Calculated properties

1. Ag5HgIn2 (Amm2): the RPA on the bulk modulus (on r2SCAN's orbitals) RPA bulk modulus 86 GPa
2. Nb3SbS6 (P63/mcm): r2SCAN+rVV10 volume per atom 20 Å^3/atom
3. O₂V (I4̄m2): r2SCAN formation enthalpy -2.4 eV per atom; vs measured: O2V (P21/c): formation enthalpy -2.466 eV/atom (298 K, Kubaschewski thermochemical tables)
4. Co₃GeMgMn (P6₃mc): r2SCAN+rVV10 highest magnetic moment on any atom 3.88 μB, μ_0M_s 1.29 T, absolute DOS spin polarization at E_F 12 %, E(lowest non-FM order) − E(FM) 33 meV per magnetic atom
5. MoNiIrSi2 (Pnma): r2SCAN magnetization M 0.0 μB/atom
6. In₄C₄PH₁₂F₁₃ (R3m): r2SCAN K_0 62 GPa
7. Ca₂TaTe₄ (Immm): r2SCAN formation enthalpy -1.0 eV per atom
8. B₃H₁₂Sc (Fm3̄c): r2SCANh magnetization M 0.0 μB/atom
9. Ga3Se4 (P2): r2SCAN+rVV10 theoretical E_g (direct) 1.34 eV
10. AlFeGaO₆Rh (P3m1): r2SCAN+U theoretical E_g (direct) 0.86 eV
11. N3Cl (Pbcm): HSE06+D3 volume per atom 21 Å^3/atom
12. Ni₃O₅Zr (P2₁/c): r2SCAN+U highest magnetic moment on any atom 1.65 μB, μ_0M_s 0.00 T, E(lowest non-FM order) − E(FM) -96 meV per magnetic atom